DFT results

Formula	Space group	Case	Functional	Remark	Result	measured
Rb₂AgCrF₆	No. 225	uniaxial strain ∥ [110]: -1%	SevenNet-0 (machine-learned potential)	-	energy relative to the unstrained cell 0.181 meV/atom; uniaxial stress, positive in tension -0.342 GPa	-
Ta₃NbO₁₀	No. 6	biaxial ε∥ = +1.5%, (100) plane	PET-OMAD-S (machine-learned potential)	-	volume 14 Å³ per atom	-
HfNbNi₂	No. 123	-	r²SCAN	-	density of states at the Fermi level 1.038 states/eV per atom; mean Fermi velocity 3.274 10⁵ m/s	-
rock salt AgI	-	-	r²SCAN	-	volume 29 Å³ per atom	AgI (P6mm): volume = 34.45 Å³/atom (diffraction)
Ba₂Fe₂OS₂F₂	No. 139	uniaxial strain ∥ [001]: -3.6%	PBEsol	-	calculated band gap 0.0 eV	-
cubic perovskite BaTiO₃	-	biaxial ε∥ = +1.5%, (001) plane	PET-MAD-S 1.6 (machine-learned potential)	-	energy relative to the unstrained cell 5.663 meV/atom; mean in-plane stress, positive in tension 4.620 GPa	-
Cu3Au-type TiPt₃	-	-	rSCAN	doubtful	density of states within about 0.2 eV of the Fermi level 0.346 states/eV per atom	-
HfCl	No. 166	-	PBE+D3(BJ)	-	energy of formation -1.4 eV per atom	-
Zn₅S₃Te₂	No. 5	uniaxial strain ∥ [010]: +1%	PBEsol	-	lattice constant a 12.53 Å; lattice constant b 5.692 Å; lattice constant c 8.866 Å; density 5.029 g/cm³; mean distance to the nearest neighbour 2.388 Å; shortest distance from S to its first shell of neighbours 2.335 Å	-
TiPtAl₂	No. 225	-	PET-OMat-S (machine-learned potential)	-	volume 15 Å³ per atom	-
HgZn3Se4	Cm	-	LDA	-	calculated smallest direct gap 0.359 eV	-
Ce2YScO6	P3m1	-	SevenNet-0 (machine-learned potential)	-	energy of formation -3.4 eV per atom	-
Fe₉CoPtPd	No. 6	-	LDA (VWN)	-	net moment 2.2 μB per atom	-
Zn₆As₃P	No. 166	-	PET-MAD-S 1.6 (machine-learned potential)	without LO-TO splitting	top optical phonon 278 cm⁻¹	-
Ta₂NbSbO₁₀	No. 25	-	PET-OMat-S+D3(BJ) (machine-learned potential)	-	volume 13 Å³ per atom	-
BaSrTi₂O₆	No. 225	biaxial ε∥ = +2.4%, (001) plane	PBEsol	-	mean electron mass 0.59 electron masses	-
GeZr₂O₆	No. 21	-	MACE-MPA-0+D3(BJ) (machine-learned potential)	without LO-TO splitting	top optical phonon 874 cm⁻¹	-
ZrS₂	-	2D form, same cell size and shape as ZrSe₂	PBEsol	-	mean distance to the nearest neighbour 2.604 Å; height between the outermost atoms 3.073 Å; mean distance from the S site to its 3 nearest neighbours 2.604 Å	-
Mg2Zn3O5	Imm2	+2% uniaxial strain along [100], other dimensions held	MACE-MPA-0 (machine-learned potential)	-	energy relative to the unstrained cell 3.011 meV/atom; uniaxial stress, positive in tension 3.834 GPa	-
Ga₄SeS₃	No. 156	biaxial ε∥ = +1%, (0001) plane	r2SCAN+D3(BJ)	doubtful	mean electron mass 0.52 electron masses	-
InGaAlSb₃	No. 44	-	PBEsol+D3(BJ)	-	calculated smallest direct gap 0.207 eV	-
Ba4Co6WO16	I-4m2	-	r²SCAN	-	calculated gap between filled and empty bands at the mesh's k-points, which can be wider than the band gap (0 if under 0.1 eV) 0.18 eV	-
Al8Se5S3	Pm	-	PET-OMat-S+D3(BJ) (machine-learned potential)	-	volume 23 Å³ per atom	-
Ga₄SbAs₂P	No. 111	biaxial ε∥ = +1%, (001) plane	PET-OMAD-S (machine-learned potential)	-	energy relative to the unstrained cell 1.375 meV/atom; mean in-plane stress, positive in tension 0.931 GPa	-